We ran LDA on Al<sub>2</sub>NP (space group Pmc2<sub>1</sub>, orthorhombic) and found that its calculated E<sub>gap</sub> is 0.52 eV. When Al<sub>2</sub>CuNiPt<sub>2</sub>Ti<sub>2</sub> (space group P-4m2, tetragonal) (uniaxially strained by -3% along [001]) is calculated with SG4, the average DOS within approximately ±0.2 eV of the Fermi level is 0.634 states/eV per atom, the E<sub>strain</sub> is 1.484 meV/atom and the uniaxial stress (tension positive) is -1.154 GPa. When AlNbO<sub>4</sub> (aluminum niobium oxide) (space group I-4m2, tetragonal) is calculated with LDA, the calculated smallest direct gap is 1.806 eV. When InGaTe (space group P3m1) (+1% uniaxial strain along [0001]) is calculated with HSE06, the average DOS within approximately ±0.2 eV of the Fermi level is 0.241 states/eV per atom, the Fermi velocity averaged over the Fermi surface is 7.622 10⁵ m/s, the E<sub>strain</sub> is 0.146 meV/atom and the uniaxial stress (tension positive) is 0.091 GPa. When As<sub>3</sub>Ga<sub>6</sub>PSb<sub>2</sub> (space group P-4m2, tetragonal) is calculated with PET-OMat-S (machine-learned potential), the isotropic average of the lattice thermal conductivity tensor at 300 K is 15.94 W m-1 K-1, the lattice thermal conductivity perpendicular to the c axis at 300 K is 17.81 W m-1 K-1, the c-axis κ<sub>lat</sub> at 300 K is 12.19 W m-1 K-1 and the average lattice thermal conductivity of the isotopically pure crystal at 300 K is 16.19 W m-1 K-1. When VIrCo intermetallic (space group P6<sub>3</sub>/mmc, hexagonal) is calculated with SG4 (remark: without LO-TO splitting), the highest phonon wavenumber at q = 0 (without LO–TO splitting) is 311 1/cm. When Ag2Al2SSe3 (space group C2) (+1.2% uniaxial strain along [100]) is calculated with LDA, the E<sub>strain</sub> is 0.461 meV/atom and the uniaxial stress (tension positive) is 0.576 GPa. When Fe2Zn2OSe3 (space group C222) (on the lattice of Fe2Zn2OTe3) is calculated with HSE06 (remark: doubtful: it relaxed to a cell whose proportions differ from the given one's by over 8%), the max. atomic spin moment m<sub>s</sub> is 3.666 μB. We ran rVV10 on Zr4Ta4AgAu3 (space group I4mm) and found that its average DOS within approximately ±0.4 eV of the Fermi level is 0.839 states/eV per atom. We ran CHGNet 0.3.0 (machine-learned potential) on NbPt<sub>2</sub> intermetallic (space group Immm, orthorhombic) (+3% axial strain along [010] at fixed cross-section) (remark: doubtful: it relaxed to a cell whose proportions differ from the given one's by over 8%) and found that its E<sub>strain</sub> is 11.47 meV/atom and its uniaxial stress (tension positive) is 6.724 GPa. When Au3InSnBi (space group R3) (+5.4% shear strain between [11-20] and [1-100]) is calculated with r²SCAN+SOC, the calculated E<sub>gap</sub> is 0.00 eV. When unstrained FeO (rock salt, Fm-3m) is measured, the highest zone-centre phonon is 320 cm⁻¹ (inelastic neutron scattering). When FeO (space group P42/mmc) (on the lattice of CuO) is calculated with CHGNet 0.3.0 (machine-learned potential) (remark: without LO-TO splitting), the highest phonon wavenumber at q = 0 (without LO–TO splitting) is 583 1/cm.